Within LDA, a Sb-on-Te substitution (site 2 of 2) in Pb4SeTe3 in P4/mmm, tetragonal (16.7% Sb) is found to have a calculated E_LUMO − E_HOMO of 0.000 eV.
A neutral Zn-on-Hg antisite in Mg2HgZnO4 (magnesium mercury zinc oxide) in Amm2, orthorhombic (32-atom cell, from the pure elements) was studied in MACE-MPA-0 (machine-learned potential), where its E_form equals -2.58 eV.
Neutral C at an interstitial site in YSc3B8 (yttrium scandium boride) in P6/mmm, hexagonal (24-atom cell, from the pure elements) was studied in rSCAN (remark: doubtful: it includes the strain energy of another functional's geometry), where its E_form equals 2.37 eV.
PdPtHgTe3 (palladium platinum mercury telluride) in C2/m, monoclinic was studied in optB88-vdW, where its formation energy per atom equals -0.31 eV per atom.
A N-on-O substitution (next to 6 Mg) in Mg3ZnO4 (magnesium zinc oxide) in Pm-3m, cubic (1 in 16) was studied in GGA-PBEsol (remark: doubtful: it includes the strain energy of another functional's geometry), where its ΔE_sub equals 5.99 eV.
ScAl4InN6 in Cm was studied in vdW-DF-cx, where its formation energy per atom equals -1.31 eV per atom.
a B1 chromium(III) nitride(110) slab (7.2 Å film) was studied in GGA-PBEsol (remark: not the ground state; doubtful: the cells may be in different spin or electronic states, so their differences needn't come from the stated change), where its work function Φ equals 4.67 eV.
Within HSE03, Sb2SeTe2 in R3m, rhombohedral (remark: doubtful: the gap is so narrow that the bands may be crossed or inverted) is found to have a calculated energy gap of 0.13 eV. Experimentally, Sb2SeTe2 (R-3m) has a band gap of 0.34 eV (296 K, optical transmission).